DFT results

PET-OMat-S (machine-learned potential) gives NiSc [Pm-3m] an atomic volume of 16 A^3/atom. Experimentally, it has a volume of 15.94 Å³/atom (diffraction).